We ran HSE06 hybrid DFT on a two-dimensional (2D) nanosheet of MnV2Br6 in C2/m (layer count 1) (remark: not the ground state) and found that its effective mass of electrons is 0.93 m0. We ran HSE06 hybrid DFT on Ir2Mo(001) in I41/amd (d_slab = 11.5 Å) (remark: doubtful: it includes the strain energy of another functional's geometry) and found that its surface energy σ is 3.7 J/m2. When InPtZr in F-43m is calculated with SG4 (remark: doubtful: it includes the strain energy of another functional's geometry), the E_f is -0.7 eV atom⁻¹. When cubic perovskite cesium cadmium trichloride is calculated with r2SCAN meta-GGA, the lattice parameter a is 5.260 angstrom, the density ρ is 4.013 g cm⁻³, the mean nearest-neighbour (NN) spacing is 2.848 angstrom and the average bond length from Cl to its 2 closest atoms is 2.630 angstrom. In the lab, it shows a = 5.2 Å (diffraction). In the lab, CsCdCl3 (P63/mmc) shows a density of 3.96 g/cm³ (single crystal, measured density). When a neutral missing Fe atom (V_Fe) in Pt3Fe in P63/mmc (supercell size: 24 atoms, chemical potential limit: Pt-rich) is calculated with PET-OMat-S (machine-learned potential), the defect formation enthalpy ΔHf is 0.7 eV. We ran DFT (PBEsol) on a neutral W vacancy (next to 8 Mo) in W3Mo4 in I4/mmm (35-atom cell) and found that its electronic DOS in a window of about ±0.4 eV centered on the Fermi energy is 0.575 states/eV per atom. We ran DFT (PBEsol) on MoHfO4 in I41/amd and found that its maximum local spin moment is 1.381 Bohr magnetons. We ran vdW-DF on a neutral missing Mn atom (V_Mn) (next to 4 Nb and 4 Ti) in Mn3NbTi2 in P4/mmm (24-atom supercell, elemental reference states) (remark: doubtful: it includes the strain energy of another functional's geometry) and found that its defect formation enthalpy ΔHf is 1.9 eV. When a film with its surfaces parallel to the (10-10) planes of CuPt2SrSi2 (slab thickness of about 11 Å, indexed in the ordered cell, Pt atoms nearest the surface replaced with Co) is calculated with DFT (PBEsol), the E_vac − EF is 4.4 eV. When a film with its surfaces parallel to the (110) planes of AlLa2Si (thickness ≈ 10 Å, indices referred to the ordered cell) is calculated with DFT (PBEsol), the calculated electronic band gap is 0.0 eV. When the (110) surface of Pd3Te in I-4 (14.4 Å film) is calculated with r2SCAN-L, the E_vac − EF is 4.5 eV. We ran r2SCAN+rVV10 on Al3Ni7(010) in C2/m (d_slab = 7.3 Å) and found that its surface energy σ is 2.7 J/m2. When A15 CoV3 is calculated with WC (remark: doubtful: the average over energy may be far from the value at the Fermi level itself, and can even change the other way), the electronic DOS in a window of about ±0.4 eV centered on the Fermi energy is 1.054 states/eV per atom. When the (110) surface of half-Heusler MgCuSb in F-43m (6.5 Å film) is calculated with r2SCAN meta-GGA, the surface energy σ is 0.9 J/m2. When the (11-20) surface plane of caesium hexafluoroplatinate(IV) (Cs2PtF6) in P-3m1 (d_slab = 9.3 Å) is calculated with DFT (PBEsol), the ionization potential (IP) is 6.0 eV. When Y2Cu2GeSn(11-20) in P3m1 (d_slab = 8.7 Å) is calculated with HISS, the calculated electronic band gap is 0.0 eV.